{"formula": "Ba₄P₂S", "sg": "I4₁/amd, tetragonal", "case": "Se_{P} center, substitution level 1/8", "xc": "HSE", "theoretical largest eigenvalue gap in the neighborhood of the Fermi level [eV]": 1.514, "theoretical E_gap (HOMO-LUMO) [eV]": 0.000}
{"formula": "Zr4BN2", "sg": "Cmcm", "case": "F substituting for N, 1 in 12", "xc": "DFT-LDA", "density of states within about 0.4 eV of the Fermi energy [states/eV per atom]": 0.441}
{"formula": "Pt8AgAu", "sg": "P2/m", "xc": "EAM (force field)", "volume per atom [Å³/atom]": 15.3}
{"formula": "TiSn₂S₄Te₂", "sg": "Cm, monoclinic", "xc": "r2SCAN+D3(BJ)", "remark": "doubtful: the cell and its end members may not have kept one structure", "E_mix (ref. Ti₃S₄Te₂ and Sn₃S₄Te₂, both C2/m) [meV/atom]": 36.50}
{"formula": "Hf3TiBi2P2", "sg": "P3m1", "case": "(11-20) surface, 3.8 Å film", "xc": "GGA-PBEsol", "workfunction [eV]": 4.47}
{"formula": "BaCu₂O₂", "sg": "I4₁/amd, tetragonal", "xc": "r²SCAN", "unit cell dimension a [Å]": 5.731, "lattice parameter c [Å]": 10.03, "measured": "a = 5.722, c = 10.064 Å (diffraction)"}
{"formula": "La₅Co₂Ge", "sg": "Fmmm, orthorhombic", "case": "Ge_{Co}× center, 32-atom simulation cell", "xc": "r²SCAN", "density of states within about 0.4 eV of the Fermi energy [states/eV per atom]": 0.850}
{"formula": "Y₄SiAs₂Se", "sg": "I4̄m2, tetragonal", "case": "Bi_{Se} center, substitution level 1/8", "xc": "r²SCAN", "density of states within about 0.4 eV of the Fermi energy [states/eV per atom]": 0.214}
{"formula": "Y₃Sc₂", "sg": "R3̄m, rhombohedral", "case": "(112̄0) slab, thickness t = 6.8 Å", "xc": "WC", "workfunction [eV]": 2.29}
{"formula": "Mg₅STe₂Se₂", "sg": "Cm, monoclinic", "xc": "PET-MAD-S 1.6 (machine-learned potential)", "arithmetic mean of the Voigt and Reuss shear moduli [GPa]": 16.48, "VRH Young's modulus [GPa]": 43.96, "highest phonon frequency at q = 0 for the cell used in the calculation [cm^-1]": 346.5, "E_mix (ref. Mg₅SSe₄ and Mg₅STe₄, both Imm2) [meV/atom]": 9.635, "polycrystalline Poisson's ratio ν (Hill average)": 0.334, "longitudinal wave velocity of the polycrystalline aggregate [km/s]": 4.452}
{"formula": "Pd₄Al", "sg": "P2₁3, cubic", "case": "(0 0 1) slab, thickness t = 13.2 Å", "xc": "MS-B86bl", "theoretical electronic band gap [eV]": 0.00}
{"formula": "Ba₂YNbO₆", "sg": "Fm3̄m, cubic", "xc": "r²SCAN", "volume per atom [Å³/atom]": 15.1, "measured": "volume 14.99 Å³/atom (diffraction)"}
{"formula": "GaAl4As4Sb", "sg": "I-4m2", "xc": "r²SCAN", "volume per atom [Å³/atom]": 24.1}
{"formula": "TaC", "sg": "I4/mmm, tetragonal", "case": "Va_{C}× center, (001) biaxial strain ε = -1.6%, 32-atom cell, C-rich limit", "xc": "PET-MAD-S 1.6 (machine-learned potential)", "formation energy [eV]": 0.50}
{"formula": "Pb₄SSe₃", "sg": "C2/m, monoclinic", "xc": "HSE", "theoretical electronic band gap [eV]": 0.81}
{"formula": "Sc5As4S", "sg": "I4/m", "case": "(110) surface, 12.0 Å film", "xc": "OFR2", "remark": "doubtful: it includes the strain energy of another functional's geometry", "surface energy γ [J/m²]": 1.25}
{"formula": "Rb4KF5", "sg": "Immm", "xc": "HSE", "theoretical largest eigenvalue gap in the neighborhood of the Fermi level [eV]": 7.598, "theoretical E_gap (HOMO-LUMO) [eV]": 7.598}
{"formula": "Mg₂AgAlSe₄", "sg": "I4̄2m, tetragonal", "case": "(1 0 0) slab, thickness t = 5.9 Å", "xc": "HSE", "⟨d_NN⟩ [Å]": 2.400, "separation of the film's two opposite outermost atomic planes [Å]": 6.158, "minimum interatomic distance [Å]": 2.300}
{"formula": "Hf₅N₄", "sg": "I4/m, tetragonal", "case": "(1 0 0) slab, thickness t = 3.5 Å", "xc": "BEEF-vdW", "theoretical electronic band gap [eV]": 0.00}
{"formula": "TiTaCr₄", "sg": "F4̄3m, cubic", "case": "Mn_{Ti} center, substitution level 1/4", "xc": "AM05", "remark": "doubtful: it includes the strain energy of another functional's geometry", "energy of substitution [eV]": 1.39}
{"formula": "CaBi₂F₈", "case": "(100) thin film, ca. 8 Å thick, in the ordered crystal's own setting, outermost F sites occupied by Br", "xc": "GGA-PBEsol", "remark": "doubtful", "workfunction [eV]": 4.23}
{"formula": "SnPb₅S₃Te₂Se", "sg": "Cm, monoclinic", "xc": "GGA-PBEsol", "remark": "doubtful: the gap is so narrow that the bands may be inverted", "harmonic average of the effective mass of holes over crystal directions [m_e]": 0.107}
{"formula": "α-ThCl₄", "case": "(1 1 0) slab, thickness t = 9.1 Å", "xc": "HISS+SOC", "electron affinity (EA) [eV]": 3.54}
{"formula": "Sc₆SnSe₅", "sg": "C2/m, monoclinic", "case": "In_{Sc} center (site 1 of 2), substitution level 1/24", "xc": "HSE", "remark": "doubtful: it includes the strain energy of another functional's geometry", "energy of substitution [eV]": 2.54}
{"formula": "BaAg2HfSe4", "sg": "I222", "case": "(001) surface, 12.7 Å film", "xc": "r²SCAN", "theoretical minimum vertical band gap [eV]": 1.563}
{"formula": "Ta₁₀MoWCo₈", "sg": "I4/mmm, tetragonal", "xc": "SevenNet-l3i5 (machine-learned potential)", "volume per atom [Å³/atom]": 15.0}
{"formula": "FePt4Ni4", "sg": "I4/mmm", "case": "neutral Pt vacancy, 27-atom cell, from the pure elements", "xc": "r²SCAN", "formation energy [eV]": 2.00}
{"formula": "Ir₃RhAl₄", "sg": "I4/mmm, tetragonal", "xc": "SCAN+rVV10", "density of states within about 0.2 eV of the Fermi energy [states/eV per atom]": 0.273}
{"formula": "Li₂YO₆I", "sg": "R3̄, rhombohedral", "xc": "DFT-LDA", "CBM effective mass [m_e]": 1.02}
{"formula": "PdNi₂Si₂", "sg": "P4/mbm, tetragonal", "case": "Pd_{Ni}× center, 30-atom simulation cell", "xc": "DFT-LDA", "density of states within about 0.4 eV of the Fermi energy [states/eV per atom]": 0.181}
{"formula": "Hf₄ZrSc₃Al₁₂", "sg": "P1, triclinic", "xc": "r²SCAN", "density of states within about 0.4 eV of the Fermi energy [states/eV per atom]": 0.600, "E_mix (ref. HfZrAl₃ and HfScAl₃, both C2) [meV/atom]": 5.334}
{"formula": "Ta₅Sn", "sg": "Cmmm, orthorhombic", "case": "(0 1 0) slab, thickness t = 20.5 Å", "xc": "PET-OMat-S (machine-learned potential)", "surface energy γ [J/m²]": 2.81}